DFT results

Sc2MgSe4 in I-4
functional: PBEsol0
calculated minimum vertical band gap: 4.027 eV
measured: Sc2MgSe4 (Fd-3m): optical gap 2.3 eV (a weak edge, below a stronger one near 2.8 eV, at 295 K, from a Tauc plot of absorption, on a powder)

Ba4Co in Pm-3m
functional: HISS
bulk modulus: 14 GPa

Hg3SSe2 in P3m1, under uniaxial strain of -1% in the [0001] direction
functional: BLYP+D3
calculated energy band gap: 0.0 eV

In2BiO5 in C2/c
functional: MACE-MPA-0 (machine-learned potential)
G_H: 41.59 GPa
VRH Young's modulus: 112.0 GPa
Poisson's ratio ν_H in the Hill approximation: 0.346
longitudinal wave velocity of the polycrystalline aggregate: 4.906 km s⁻¹
isotropic aggregate V_S: 2.379 km s⁻¹
Debye temperature from elastic wave velocities: 325.3 K